Simulation summary

Li₃Bi (trilithium bismuthide) in P6₃/mmc by PET-OMat-S (machine-learned potential) → atomic volume 21.2 Å³/atom
half-Heusler lithium zinc phosphide by CHGNet 0.3.0 (machine-learned potential) → atomic volume 15.7 Å³/atom; vs lab value: volume 16.08 Å³/atom (diffraction)
BeO (beryllium monoxide) in F4̄3m by WC → atomic volume 6.9 Å³/atom; vs lab value: BeO (P63mc): volume 6.90 Å³/atom (diffraction)
ScLuO3 in P3m1, -3% uniaxial strain along [1-100] by GGA-PBEsol → atomic volume 11.6 Å³/atom
CoZn₅O₆ in P3m1, -1% isotropic strain within the (0001) plane by GGA-PBEsol → atomic volume 11.6 Å³/atom
RbRu4O8 in I4/m, +3.6% biaxial strain in the (001) plane by PET-OMAD-S (machine-learned potential) → atomic volume 12.5 Å³/atom
LaPd₂Ge₂ in I4/mmm, -1.5% axial strain in the [001] direction by r²SCAN → atomic volume 19.4 Å³/atom
NiCu₅ in P4/mmm by GGA-PBEsol → atomic volume 11.2 Å³/atom
EuAu₃AlGe₆ in R3̄c by PBE+U → atomic volume 20.5 Å³/atom
Ba₂ZrTiO₆ in Fm3̄m by PET-OMat-S+D3(BJ) (machine-learned potential) → atomic volume 13.8 Å³/atom
CdHgTe₂ in P6̄m2 by LDA (remark: doubtful: it relaxed to a cell whose proportions differ from the given one's by over 8%) → atomic volume 32.5 Å³/atom
Sr₄HgCdGe₂ in R3̄m, -2% isotropic strain within the (112̄0) plane by GGA-PBE → atomic volume 30.4 Å³/atom
InGa2Al2Sb5 in Imm2, at 2 GPa by MACE-MPA-0 (machine-learned potential) → atomic volume 29.8 Å³/atom
AlB₄P₅ in R3m by PET-MAD-S 1.6 (machine-learned potential) → atomic volume 13.1 Å³/atom
TiGe3O8 in C2/m, -1% biaxial strain in the (010) plane by r²SCAN → atomic volume 9.5 Å³/atom
LaBO₃ (lanthanum orthoborate) in Pnma, P = 3 GPa by GGA-PBEsol → atomic volume 11.8 Å³/atom; vs lab value: LaBO3 (Pnma) at ambient pressure: volume 12.39 Å³/atom (296 K, diffraction)